DFT results

We ran r2SCAN on Pb4SSe2Te in I-42m, No. 121 (remark: doubtful) and found that its directionally averaged hole effective mass (harmonic mean) is 0.573 mₑ.
When W2MoRh in R-3m, No. 166 is calculated with MACE-MPA-0 (machine-learned potential), the cell volume per atom is 15.7 Å³/atom.
In the lab, LaNbO4 (C2/c) shows a band gap of 4.35 eV (monoclinic fergusonite, powder, UV-vis diffuse reflectance). We ran PBEsol on monoclinic LaNbO4 (remark: doubtful: the cell's symmetry or starting geometry may have kept it from a lower structure) and found that its calculated lowest direct bandgap is 4.227 eV.
When NbTi2SSe5 in P3m1 (+2% biaxial strain in the (0001) plane) is calculated with r²SCAN+rVV10, the perpendicular strain ε_⊥ along the (0001) normal is -1.088 %.
When CaMn2O5 in Pmmn, No. 59 (under uniaxial strain of +3% in the [001] direction, other dimensions fixed) is calculated with PBEsol, the net spin moment is 0.00 μB/atom.
We ran PET-OMAD-S (machine-learned potential) on Y2Mn2Ga2B in C2/m (+0.5% biaxial strain in the (100) plane) and found that its elastic strain energy is 0.551 meV atom⁻¹ and its direction-averaged in-plane stress σ_ip (positive for tension) is 0.868 GPa.
We ran optPBE-vdW on W2Rh2CoAl5 in P1, No. 1 (P1 ordered phase) (remark: doubtful: it includes the strain energy of another functional's geometry) and found that its total energy with respect to the C2/m-ordered phase is -1.491 meV atom⁻¹.
We ran vdW-DF2 on Ge2Sn7C in Imm2, No. 44 (remark: doubtful: it includes the strain energy of another functional's geometry) and found that its E_f is 0.45 eV/atom.
Experiment gives unstrained Pt (Fm-3m) a band gap of 0 eV (a metal, no gap). We ran MN15-L on face-centered cubic Pt (under uniaxial strain of -3.6% in the [001] direction, other dimensions fixed) and found that its calculated band gap is 0.00 eV.
Measurements on MnTe (NiAs type, P63/mmc) find an ordered moment of 5 μB (for Mn). We ran HSE06 on MnTe in F-43m, No. 216 and found that its highest spin magnetic moment among all atomic sites is 4.529 Bohr magnetons.
We ran PBEsol on Lu3O in R-3c, No. 167 and found that its cell volume per atom is 20.3 Å³/atom.
When UCo5Si3 in P4/mmm, No. 123 ((001) plane strained biaxially by +2.25%) is calculated with HSE06, the density of electronic states g(E) within roughly 0.2 eV on either side of the Fermi level is 0.356 states/eV per atom, the spin polarization near the Fermi level is -0.73 % and the highest spin magnetic moment among all atomic sites is 2.086 Bohr magnetons.